DFT results

| Compound | Symmetry | Case | lab value | Functional | Volume per atom [Å^3/atom] |
|---|---|---|---|---|---|
| BaZnO<sub>2</sub> | R-3m | at 3 GPa | BaZnO2 (P3121) at ambient pressure: volume = 16.84 Å³/atom (diffraction) | GGA-PBEsol | 20.6 |